1. rhodium monotelluride (RhTe) [No. 164]: PBEsol atomic volume 23.5 A^3/atom [experiment: RhTe (P63/mmc): volume = 19.51 Å³/atom (diffraction)]
2. Ir2Ni29O32 [No. 8]: r²SCAN+U atomic volume 9.4 A^3/atom